DFT results

Compound, Space group, Case, Functional, Remark, Result, measured
CdSnO2, #99, -, r²SCAN, doubtful: it includes the strain energy of another functional's geometry, ΔHf -1.1 eV atom⁻¹, -
AlYBN3, #156, -, PBEsol, -, me* 0.27 m_e, -
antifluorite Li2Te, -, at p = 6 GPa, PBEsol, -, minimum optical phonon frequency ω_min at the Γ point (imaginary modes negative) 339.4 cm^-1; ⟨ε∞⟩ 5.349; isotropically averaged refractive index n(λ → ∞) 2.313; birefringence (ne − no) 0.000, -
3R-AlCuO2, -, -, GW (G₀W₀@PBE), -, calculated direct band gap 3.522 eV, -
ordered ZnS0.5Se0.5, #156, (0001)-plane biaxial strain: +0.8%, r²SCAN, -, out-of-plane strain ε⊥ for the (0001) orientation -0.438 %, -
InSc2YN4, #8, "uniaxial ε_[100] = +1.5%, ε⊥ = 0", PBEsol, -, directionally averaged hole effective mass (harmonic mean) 0.416 m_e; strain energy Es 2.913 meV per atom; longitudinal stress in uniaxial tension (+) or compression (−) 5.284 GPa, -
Al2SbBr, #187, -, LDA, -, volume 27 Å³ per atom, -
TiSi2GeO8, P-1, on the lattice of SnSi2GeO8, mBJ, -, directionally averaged hole effective mass (harmonic mean) 1.795 m_e, -
AgCuCl2, R-3m, at 16 GPa, r²SCANh, -, calculated band gap Eg 1.7 eV, -
Pb2Cd4SeS5, #156, -, MACE-MPA-0+D3(BJ) (machine-learned potential), without LO-TO splitting, highest-frequency Γ mode without LO–TO splitting 280 cm^-1, -
quartz (SiO2), #154, -, PBE+D3, -, volume 12 Å³ per atom, volume 12.57 Å³/atom (diffraction)
B2 FeCo, -, -, MEAM (force field), -, Hill shear modulus 83.08 GPa; Hill-averaged Young's modulus 220.8 GPa; single-crystal elastic constant C11 254.4 GPa; single-crystal elastic constant C12 195.7 GPa; single-crystal elastic constant C44 161.3 GPa; ν (Hill average) 0.329, -
SnZnGe2N4, Cm, -, MACE-MPA-0+D3(BJ) (machine-learned potential), without LO-TO splitting, highest-frequency Γ mode without LO–TO splitting 796 cm^-1, -
Fe2CrO4, Imma, -, PBE+U, -, volume 11 Å³ per atom, -
rhombohedral Sb, #166, (0001)-plane biaxial strain: -1.5%, LDA+SOC, doubtful, average DOS within approximately ±0.2 eV of the Fermi level 0.106 states/eV per atom, -
MoTaZr2C4, #12, -, PBE, -, calculated band gap Eg 0.0 eV, -